Calculated properties

PBEsol predicts that monoclinic ZrSi5C2Ge4 (space group Cm) (remark: doubtful: it includes the strain energy of another functional's geometry) has a ΔE_f of 0.13 eV atom⁻¹.
PBEsol gives trigonal Mg3Zn3STe5 (space group P3m1) a ΔE_f of -0.67 eV atom⁻¹.
PBE+D3(BJ) predicts that orthorhombic CuSbS2 (space group Pnma) has a ΔE_f of -0.33 eV atom⁻¹. In the lab, CuSbS2 (Pnma) shows a formation enthalpy of -127 kJ/mol (at 298 K, by electromotive force measurements).
SCAN predicts that cubic NdCrO3 (space group Pm-3m) (remark: doubtful: it includes the strain energy of another functional's geometry) has a ΔE_f of -3.07 eV atom⁻¹.
r²SCAN+rVV10 predicts that monoclinic ordered AgInSe0.5Te1.5 (space group Pm) (ordering with Pm symmetry, 58% of pairs unlike) (remark: doubtful: it includes the strain energy of another functional's geometry) has a ΔE_f of -0.33 eV atom⁻¹.
PBEsol predicts that orthorhombic TiTaSi2 (space group Immm) has a ΔE_f of -0.48 eV atom⁻¹.
PET-MAD-S 1.6 (machine-learned potential) predicts that tetragonal Hf2NbMo2C5 (space group I4/mmm) has a ΔE_f of -0.54 eV atom⁻¹.
PBEsol predicts that Ta3W2Al5 (space group P4/mmm) has a ΔE_f of -0.07 eV atom⁻¹.
PBEsol predicts that orthorhombic Co3Ag3Al2 (space group Fmmm) has a ΔE_f of 0.07 eV atom⁻¹.
r2SCAN gives orthorhombic ordered Cs0.5Na0.5Cl (space group Cmcm) a ΔE_f of -2.15 eV atom⁻¹.
PET-OMat-S (machine-learned potential) predicts that rhombohedral ordered MgS0.5Te0.5 (space group R-3m) has a ΔE_f of -1.04 eV atom⁻¹.
LDA predicts that InB3N4 (space group Pmm2) (remark: doubtful: it includes the strain energy of another functional's geometry) has a ΔE_f of -0.51 eV atom⁻¹.
PBE+D3(BJ) gives hexagonal ordered In0.5Ga0.5Se (space group P-6m2) a ΔE_f of -0.50 eV atom⁻¹.
MACE-MPA-0 (machine-learned potential) predicts that orthorhombic Ta2VAl9 (space group Fmmm) has a ΔE_f of -0.31 eV atom⁻¹.
r²SCAN+rVV10 predicts that γ-Si3N4 (remark: doubtful: it includes the strain energy of another functional's geometry) has a ΔE_f of -1.25 eV atom⁻¹. When it is measured, the formation enthalpy is -776 kJ/mol (powder, oxide melt drop solution calorimetry).
PBE gives Ba2SbNbTe6 (space group P-3m1) (remark: doubtful: it includes the strain energy of another functional's geometry) a ΔE_f of -0.68 eV atom⁻¹.
rSCAN gives monoclinic SnZn3O4 (space group Cm) (remark: doubtful: it includes the strain energy of another functional's geometry) a ΔE_f of -1.42 eV atom⁻¹.
PBEsol gives orthorhombic ordered Hf0.5Ti0.5NbSi4 (space group Amm2) a ΔE_f of -0.56 eV atom⁻¹.
PBEsol predicts that a 2D form of ordered Hf0.5Ti0.5SSe has a ΔE_f of -1.32 eV atom⁻¹.
PBEsol gives hexagonal CoCu (space group P-6m2) a ΔE_f of 0.16 eV atom⁻¹.
revTPSS gives 4H-SiC (initially P63mc, polymorph 1) (remark: doubtful: it includes the strain energy of another functional's geometry) a ΔE_f of -0.37 eV atom⁻¹. As measured, SiC (P63mc) has a formation enthalpy of -66.6 kJ/mol, or -0.345 eV/atom (4H).
PBE gives orthorhombic BaSrZrPbO6 (space group Pmmm) a ΔE_f of -2.48 eV atom⁻¹.
PET-OMat-S (machine-learned potential) gives D022 Mn3Ga (space group I4/mmm) a ΔE_f of -0.08 eV atom⁻¹.
PBEsol predicts that InAl5N3P3 (space group P3m1) has a ΔE_f of -0.53 eV atom⁻¹.
r²SCAN+D3(BJ) gives tetragonal ordered Ga0.25Al0.75P0.5Sb0.5 (space group P-4m2) a ΔE_f of -0.40 eV atom⁻¹.
AM05 gives triclinic In4NPAs2 (space group P1) (ordering with P1 symmetry, 58% of pairs unlike) a ΔE_f of -0.08 eV atom⁻¹.
LDA predicts that orthorhombic AlTaO4 (space group Cmmm) (remark: doubtful: it includes the strain energy of another functional's geometry) has a ΔE_f of -3.34 eV atom⁻¹.
PBE predicts that cubic In4As3N (space group P-43m) has a ΔE_f of -0.03 eV atom⁻¹.
PW91 predicts that orthorhombic NbMo3Se8 (space group Pmm2) (remark: doubtful: it includes the strain energy of another functional's geometry) has a ΔE_f of -0.73 eV atom⁻¹.
SevenNet-0 (machine-learned potential) gives rhombohedral Hf2Ti2TaN5 (space group R3m) a ΔE_f of -1.62 eV atom⁻¹.
LDA predicts that hexagonal ordered Co2Ge0.5Si0.5 (space group P-6m2) (remark: doubtful: it includes the strain energy of another functional's geometry) has a ΔE_f of -0.34 eV atom⁻¹.
PET-OMat-S (machine-learned potential) gives orthorhombic ZrVTi2Si4 (space group Pmmm) a ΔE_f of -0.44 eV atom⁻¹.